At the AM05 level, Hg2ZnSeTe2 in Imm2 (at 3 GPa) shows a calculated band gap of 0.00 eV.
According to HSE06, chalcopyrite CuGaTe2 in I-42d (+3% uniaxial strain along [110]) has a calculated band gap of 1.25 eV. When unstrained CuGaTe2 (chalcopyrite, I-42d) is measured, the band gap is 1.18 eV.
According to HSE06, CsKAgSb in No. 11 (under biaxial strain of -2.4% in the (001) plane) has a calculated band gap of 1.55 eV.
At the rev-vdW-DF2 level, FeOCl-type ZrNBr shows a calculated band gap of 1.79 eV.
At the r2SCAN level, NaAlSe2 in C2 (-1.2% uniaxial strain along [010]) shows a calculated band gap of 3.27 eV.
At the r2SCAN-L level, HfV3S6 in R-3 shows a calculated band gap of 0.63 eV.
According to r2SCAN+SOC, SrCaPd$_{2}$Ga$_{2}$ in No. 164 (lattice parameters set to SrCaAu$_{2}$Ga$_{2}$ values) has a calculated band gap of 0.00 eV.
According to HSE06, LiBeAs in No. 194 has a calculated band gap of 0.00 eV.
At the SCAN level, SnGe$_{2}$SiO$_{8}$ in No. 10 shows a calculated band gap of 2.60 eV.
According to PBEsol, LuIr$_{2}$B$_{2}$N in No. 139 has a calculated band gap of 0.00 eV.
According to HSEsol+SOC, Au$_{2}$SiS$_{3}$ in No. 9 has a calculated band gap of 2.37 eV.
At the HSE06 level, Cd$_{2}$SeS in No. 12 shows a calculated band gap of 0.62 eV.
According to rev-vdW-DF2, SrAg$_{2}$GaAl in No. 44 (lattice parameters set to SrAg$_{2}$GaSn values) has a calculated band gap of 0.00 eV.
At the HSE06+D3(BJ) level, TaWSe$_{3}$S in No. 6 (under biaxial strain of +1.5% in the (001) plane, other dimensions fixed) shows a calculated band gap of 0.00 eV.
According to PBEsol, Mg2Sb2SeS3I2 in Cm has a calculated band gap of 1.30 eV.
According to DD-r2SCANH, Sc$_{2}$InGaN$_{4}$ in No. 10 has a calculated band gap of 2.79 eV.
According to HSE06, BeZnGe2As4 in I-4 has a calculated band gap of 1.30 eV.
At the LDA level, La2InAl in Fm-3m shows a calculated band gap of 0.00 eV.
At the HSEsol level, Sr$_{2}$GeO$_{4}$ in No. 139 (under biaxial strain of +0.5% in the (001) plane) shows a calculated band gap of 4.39 eV.
At the ωB97X level, AgAuAl$_{2}$O$_{4}$ in No. 187 (+1% [0001] uniaxial strain) shows a calculated band gap of 6.35 eV.
According to HSE06, SnZnTe2 in P3m1 has a calculated band gap of 0.54 eV.
According to HSE06, WHf$_{2}$O$_{6}$ in No. 5 has a calculated band gap of 1.91 eV.
At the HSE06 level, CsTaN2 in Fd-3m (on the lattice of CsVN2) shows a calculated band gap of 3.88 eV.
At the LDA level, Ni$_{2}$GaGe in No. 194 shows a calculated band gap of 0.00 eV.
According to mBEEF, Nb$_{3}$Au$_{2}$ in No. 139 (under biaxial strain of +2.4% in the (001) plane, other dimensions fixed) has a calculated band gap of 0.00 eV.
According to HSEsol, AuCu2Zn in I-4m2 has a calculated band gap of 0.00 eV.
At the B3LYP level, AlTe in R3m (at 1.5 GPa) shows a calculated band gap of 1.85 eV.
According to r2SCAN, chalcopyrite AgInS2 in I-42d (+2% uniaxial strain along [100]) has a calculated band gap of 0.81 eV. As measured, unstrained AgInS2 (I-42d) has a band gap of 1.86 eV (300 K, polarized electroreflectance).
At the CAM-B3LYP level, SnO$_{2}$ in No. 70 shows a calculated band gap of 6.38 eV. In the lab, SnO2 (rutile, P42/mnm) shows a band gap of 3.62 eV (298 K).
According to TM, ScZrTi2Bi2 in I4mm has a calculated band gap of 0.00 eV.
According to evGW0@r2SCAN, CaZn2PI3 in Pm has a calculated band gap of 4.04 eV.
According to rev-vdW-DF2, Hg5 S1 Se1 Te3 in R3m has a calculated band gap of 0.00 eV.